Task: estimate the r²SCAN result for CuInSSe (space group I212121).
Answer: formation enthalpy -0.59 eV/atom

Q: What does r2SCANh give for Cd4NiSb16Sn8Zn3 (space group I-4)?
A: The formation enthalpy is -0.09 eV/atom.

Q: What does r²SCAN give for Gd4SiTe3 (space group I4/mmm)?
A: The formation enthalpy is -1.42 eV/atom.

Task: estimate the r2SCAN+rVV10 result for Ca2Pt2Sn3 (space group Cmcm).
Answer: formation enthalpy -0.73 eV/atom

Task: estimate the r2SCAN+rVV10 result for La2InTe (space group R-3m).
Answer: formation enthalpy -1.16 eV/atom

Task: estimate the r²SCAN result for La3Tl (space group Pm-3m).
Answer: formation enthalpy -0.32 eV/atom

Task: estimate the r2SCAN+rVV10 result for HfNb2C2 (space group Immm).
Answer: formation enthalpy -0.76 eV/atom

Task: estimate the r²SCAN result for Al31N32Tl (space group P-43m).
Answer: formation enthalpy -1.52 eV/atom

Task: estimate the r2SCAN+rVV10 result for AsGe3LiTe5 (space group Cm).
Answer: formation enthalpy -0.18 eV/atom

In the lab, CrOCl (Pmmn) shows a formation enthalpy of -139 kcal/mol.
Q: What does r2SCAN+U+rVV10 give for chromium(III) oxychloride (space group Pmmn)?
A: The formation enthalpy is -1.94 eV/atom.

Task: estimate the PBEsol result for LiPdAl2 (space group Fm-3m).
Answer: formation enthalpy -0.65 eV/atom

Q: What does r²SCAN give for Ho6P5 (space group C2/m)?
A: The formation enthalpy is -1.70 eV/atom.

Task: estimate the r²SCAN result for HgTm (space group Pm-3m).
Answer: formation enthalpy -0.58 eV/atom

Q: What does r²SCAN give for ordered Cd0.8Zn0.2S (space group R3m)?
A: The formation enthalpy is -0.82 eV/atom.

Task: estimate the r²SCAN result for Pd3Ta2 (space group I4/mmm).
Answer: formation enthalpy -0.31 eV/atom

Q: What does r²SCAN give for vanadium arsenide (space group P63/mmc) (no spin)?
A: The formation enthalpy is -0.53 eV/atom.

Task: estimate the r²SCAN result for Y8NbPd7Bi8 (space group F-43m).
Answer: formation enthalpy -0.89 eV/atom

In experiments on Bi3Se4 (R-3m), the formation enthalpy is -204.5 kJ/mol (powder, 298 K, EMF of concentration cells).
Task: estimate the r2SCAN+rVV10 result for Bi3Se4 (space group R-3m).
Answer: formation enthalpy -0.34 eV/atom

Q: What does r2SCAN+rVV10 give for BaLa2MgO5 (space group Immm)?
A: The formation enthalpy is -3.37 eV/atom.

Q: What does HSEsol give for Cs16Ag8Sc7GaBr48 (space group Fm-3m)?
A: The formation enthalpy is -1.65 eV/atom.

Experiment gives Mn2TiO4 (P4322) a formation enthalpy of -1750 kJ/mol (tetragonal, 298 K).
Q: What does r2SCAN+U give for manganese orthotitanate (space group P4322)?
A: The formation enthalpy is -2.59 eV/atom.

Q: What does PBEsol give for NbCoAs (space group Pnma)?
A: The formation enthalpy is -0.61 eV/atom.

Task: estimate the r2SCAN+rVV10 result for CaNi (space group R-3m).
Answer: formation enthalpy -0.08 eV/atom

Q: What does r²SCAN give for chromium gallium carbide MAX phase (no spin)?
A: The formation enthalpy is -0.01 eV/atom.

Q: What does r²SCAN give for Ge8Mn3O4S24Sr8Zn (space group I-4)?
A: The formation enthalpy is -1.46 eV/atom.

Task: estimate the LDA result for Bi3S6Te (space group P21/m).
Answer: formation enthalpy -0.23 eV/atom

Q: What does r²SCAN give for Y6UO12 (space group R-3)?
A: The formation enthalpy is -3.83 eV/atom.

Task: estimate the r²SCAN result for F6HK3Zn2 (space group I4/mmm).
Answer: formation enthalpy -2.49 eV/atom

Task: estimate the r2SCAN+rVV10 result for DyNd6Se8 (space group Fm-3m).
Answer: formation enthalpy -2.17 eV/atom

Q: What does r²SCAN give for Cu2SiTe3 (space group Cc)?
A: The formation enthalpy is -0.11 eV/atom.

Task: estimate the r²SCAN result for Cu3Au4 (space group I4/mmm).
Answer: formation enthalpy -0.03 eV/atom

Q: What does r²SCAN give for ScTe4Zr2 (space group C2/m)?
A: The formation enthalpy is -1.19 eV/atom.